DFT results

| Crystal | Space group | System | Method | Theoretical VBM–CBM gap [eV] | experiment |
|---|---|---|---|---|---|
| Cs2ZrCl3I3 | #160 | - | HSE06@PBE | 3.33 | - |
| ordered BaZr0.5Ti0.5O3 | #99 | -1% uniaxial strain parallel to [100] | HSE03 | 3.81 | unstrained BaZr0.5Ti0.5O3 (alloy, Pm-3m): band gap 3.3 eV (diffuse reflectance) |
| orthorhombic tridymite (silica) | #20 | +3% uniaxial strain parallel to [010] | revPBE | 5.58 | unstrained SiO2 (quartz, P3121): band gap 9.0 eV (approximate) |
| alpha-TeO2 | P41212 | -2.4% uniaxial strain along [110] | HSE06@PBE | 3.90 | TeO2 (P41212): optical gap 3.69 eV (from a Tauc plot for an indirect gap, at room temperature, by diffuse reflectance, on a powder) |
| cesium tin(IV) iodide double perovskite | - | -2% uniaxial strain parallel to [001] | HSE06 | 0.69 | - |
| Sn8S7Se | P2/m | - | LDA | 0.00 | - |
| CsKH6SnO6 | #146 | - | HSE06@PBE | 5.44 | - |
| CsPbClI2 | #47 | - | GW (G0W0 from PBE) | 3.60 | - |
| ordered Sn0.5Si0.5O2 | #65 | +1.5% equibiaxial strain in (010) | GW (G0W0 from PBE) | 3.64 | - |
| Ge3Si3N8 | P-6 | +2.4% biaxial strain in the (0001) plane, other dimensions held | HSE06 | 4.12 | - |
| ordered Ga0.5Al1.5O3 | #148 | - | PBEsol | 4.70 | Ga0.5Al1.5O3 (alloy, R-3c): band gap 7.88 eV (film, XPS energy-loss onset) |
| ordered YIn0.5Ga0.5O3 | #187 | lattice fixed to that of Sc2InGaO6 | PBEsol | 2.68 | - |
| SnGeSi4O12 | #5 | - | B3LYP | 5.93 | - |
| 4H-tin disulfide | #186 | - | HSEsol | 1.88 | band gap 2.22 eV (4-layer polytype, optical absorption) |
| B20 CoSi | P213 | +1.5% shear strain between [001] and [110] | LDA | 0.00 | - |
| FeAsS (iron arsenic sulfide) | #14 | - | revPBE | 0.80 | band gap 0.78 eV |